At the MACE-MPA-0 (machine-learned potential) level, TlI-type SnS shows a volume of 25.6 Å³/atom. Measurements on SnS (Pnma) find a volume of 24.19 Å³/atom (diffraction).
At the DFT-PBEsol level, trigonal BaSrIn2P2 [P-3m1, no. 164] shows a volume of 28.4 Å³/atom.
At the DFT-HSE06 level, Y2GaAlN4 [C2/m] (-1% uniaxial strain along [010]) shows a volume of 11.5 Å³/atom.
At the mBEEF level, Sc4PtPd2Zn [R-3m] shows a volume of 18.1 Å³/atom.
According to N12, YPo [P63/mmc] has a volume of 30.7 Å³/atom. As measured, YPo (Fm-3m) has a volume of 30.53 Å³/atom (diffraction).
At the DFT-r2SCAN level, orthorhombic Mg4SSe2Te [Aem2, no. 39] shows a volume of 26.9 Å³/atom.
According to DFT-PBEsol, hexagonal V4InAlC2 [P-6m2, no. 187] (pressurized to 9 GPa) has a volume of 11.8 Å³/atom.
According to DFT-r2SCAN, tetragonal Cr7Sn [I4/mmm, no. 139] (remark: doubtful) has a volume of 14.7 Å³/atom.
At the PET-OMAD-S (machine-learned potential) level, orthorhombic TiWO5 [Pmc21, no. 26] (ε_[100] = +0.75%, uniaxial) shows a volume of 15.9 Å³/atom.
According to DFT-r2SCAN, tetragonal CrPd3 [I4/mmm, no. 139] (-2.4% (001) biaxial strain) (remark: doubtful) has a volume of 14.6 Å³/atom.
According to HSE06+D3, C22F14 [C2/m] (at 4 GPa) has a volume of 10.7 Å³/atom. Measurements on C22F14 (C2/m) at ambient pressure find a volume of 12.50 Å³/atom (diffraction).
According to SevenNet-0 (machine-learned potential), rhombohedral Pb2SnCdTe4 [R-3m, no. 166] has a volume of 33.0 Å³/atom.